{"compound": "Ti3TaAl2C2", "space_group": "P3m1", "method": "r²SCAN", "volume [Å^3/atom]": 14}
{"compound": "delta1-MoN", "method": "r²SCAN", "bulk modulus [GPa]": 370, "experimental value": "MoN (P63mc): bulk modulus = 345 GPa (powder, synchrotron X-ray diffraction in a diamond anvil cell)"}
{"compound": "In6AsP2Sb3", "space_group": "C2/m", "method": "PBEsol", "N(E) within ~0.4 eV of E_F [states/eV per atom]": 0.460, "largest normal-mode wavenumber at the simulation cell's Brillouin-zone center [1/cm]": 232.4, "ΔE_mix vs. R-3m In2AsSb and R-3m In2PSb [meV per atom]": 1.025}
{"compound": "monoclinic Al3GaN2PAs", "space_group": "Cm, monoclinic", "method": "SevenNet-l3i5 (machine-learned potential)", "enthalpy of formation [eV atom⁻¹]": -0.6}
{"compound": "cubic Sr2AuP", "space_group": "Fm-3m, cubic", "method": "PBEsol", "enthalpy of formation [eV atom⁻¹]": -0.9}
{"compound": "rhombohedral LaAlO3", "space_group": "R-3c", "system": "+1.2% uniaxial strain along [1-100]", "method": "r²SCAN", "remark": "without LO-TO splitting", "highest-frequency Γ mode without LO–TO splitting [1/cm]": 759}
{"compound": "orthorhombic V5Cr", "space_group": "Cmmm, orthorhombic", "method": "r²SCAN-L", "N(E) within ~0.4 eV of E_F [states/eV per atom]": 1.443}
{"compound": "WMoRu4Ir2", "space_group": "Amm2", "method": "PET-OMAD-S (machine-learned potential)", "G_Hill [GPa]": 172.3, "VRH-averaged elastic modulus E [GPa]": 437.9, "Poisson's ratio (Hill)": 0.270, "aggregate compressional wave velocity V_P [km/s]": 5.870, "polycrystalline shear wave velocity [km/s]": 3.292, "Debye temperature (elastic) [K]": 453.2}
{"compound": "monoclinic ordered Ba0.75Sr0.25C2", "space_group": "C2, monoclinic", "system": "+1.8% shear strain between [100] and [010]", "method": "DD-RSH-CAM+SOC", "calculated electronic band gap [eV]": 4.8}
{"compound": "tetragonal MgSc3Ir2", "space_group": "P4/mmm, tetragonal", "method": "PBEsol", "bulk modulus [GPa]": 84}
{"compound": "trigonal RbAu3Te2", "space_group": "P-3m1, trigonal", "method": "PET-MAD-S 1.6+D3(BJ) (machine-learned potential)", "enthalpy of formation [eV atom⁻¹]": -0.3}
{"compound": "Ag3AuSn", "space_group": "Cm", "method": "MACE-MPA-0 (machine-learned potential)", "volume [Å^3/atom]": 19}
{"compound": "La3Y2Ta2O12", "space_group": "Cm", "method": "PBEsol", "volume [Å^3/atom]": 14}
{"compound": "hexagonal Cd2Al", "space_group": "P-62m, hexagonal", "method": "PBEsol", "remark": "doubtful", "N(E) within ~0.2 eV of E_F [states/eV per atom]": 0.360}
{"compound": "rhombohedral Cd2HfSnO6", "space_group": "R3, rhombohedral", "system": "-3% biaxial strain in the (0001) plane", "method": "r²SCAN", "static k value": 16}
{"compound": "rhombohedral InGaPSb", "space_group": "R3m, rhombohedral", "system": "+3.6% uniaxial strain along [0001]", "method": "WC", "calculated electronic band gap [eV]": 0.0}
{"compound": "cubic YRu", "space_group": "Pm-3m, cubic", "method": "PBEsol", "N(E) within ~0.2 eV of E_F [states/eV per atom]": 0.894, "mean carrier speed at the Fermi energy [10⁵ m/s]": 5.428, "G_Hill [GPa]": 50.59, "VRH-averaged elastic modulus E [GPa]": 133.6, "C11 [GPa]": 219.5, "C12 [GPa]": 76.47}
{"compound": "rhombohedral ZnLaAg2", "space_group": "R-3m, rhombohedral", "method": "WC", "N(E) within ~0.2 eV of E_F [states/eV per atom]": 0.713, "mean carrier speed at the Fermi energy [10⁵ m/s]": 4.937}
{"compound": "tetragonal Ta3In", "space_group": "P4/mmm, tetragonal", "method": "HISS+SOC", "calculated electronic band gap [eV]": 0.0}
{"compound": "zinc-blende ZnS", "space_group": "F-43m", "method": "AFQMC", "volume [Å^3/atom]": 20, "experimental value": "volume = 19.09 Å³/atom (diffraction)"}
{"compound": "tetragonal BaGaAlTe4", "space_group": "P4/nbm, tetragonal", "method": "r²SCAN", "lowest zone-center optical phonon frequency (negative if imaginary) [1/cm]": 31.12, "mean high-frequency relative permittivity": 6.582, "orientationally averaged refractive index in the long-wavelength limit": 2.566}
{"compound": "beta-NaS", "method": "PBEsol", "a-axis length [Å]": 4.456, "unit-cell edge length c [Å]": 10.04, "D_calc [g/cm3]": 2.119, "avg. NN distance r_NN [Å]": 2.512, "minimum distance from S to its nearest neighbors [Å]": 2.158, "longest center-to-vertex distance in the S coordination polyhedron [Å]": 2.158, "experimental value": "a = 4.494, c = 10.228 Å (X-ray rotation and powder photographs), density = 2.05 g/cm³ (β, Li2O2 type)"}
{"compound": "hexagonal PrAuPb", "space_group": "P63mc, hexagonal", "method": "PET-OMat-S (machine-learned potential)", "remark": "without LO-TO splitting", "highest-frequency Γ mode without LO–TO splitting [1/cm]": 136}
{"compound": "alpha-ZnP2", "space_group": "P43212, tetragonal", "system": "-1.5% uniaxial strain along [001]", "method": "r²SCAN", "volume [Å^3/atom]": 20, "experimental value": "unstrained ZnP2 (P41212): volume = 19.99 Å³/atom (diffraction)"}
{"compound": "cubic Mo6ZnSi", "space_group": "Pm-3, cubic", "method": "PBEsol", "volume [Å^3/atom]": 15}
{"compound": "tetragonal ZrNbRu", "space_group": "I4mm, tetragonal", "system": "on the lattice of TaNbRu", "method": "PBEsol", "lowest zone-center optical phonon frequency (negative if imaginary) [1/cm]": 172.2}
{"compound": "cubic CoNi7", "space_group": "Fm-3m, cubic", "system": "on the lattice of CoIr7", "method": "LDA", "magnetic moment [μB per atom]": 0.8}
{"compound": "cubic Ba2TiFeO6", "space_group": "Fm-3m, cubic", "method": "PBEsol", "remark": "doubtful", "volume [Å^3/atom]": 12}
{"compound": "rhombohedral Sr3Sc4O9", "space_group": "R-3, rhombohedral", "method": "PBEsol", "volume [Å^3/atom]": 13}
{"compound": "chalcopyrite CuBS2", "system": "+1% uniaxial strain along [110], other dimensions held", "method": "vdW-DF", "calculated electronic band gap [eV]": 2.0, "experimental value": "unstrained CuBS2 (I-42d): band gap = 3.61 eV (powder, UV-Vis diffuse reflectance)"}
{"compound": "Pt2Al3", "space_group": "P-3m1", "method": "HSE06", "lowest zone-center optical phonon frequency (negative if imaginary) [1/cm]": 114.5}
{"compound": "trigonal Ti3TaC2As2", "space_group": "P3m1, trigonal", "method": "HSEsol+SOC", "N(E) within ~0.2 eV of E_F [states/eV per atom]": 0.364}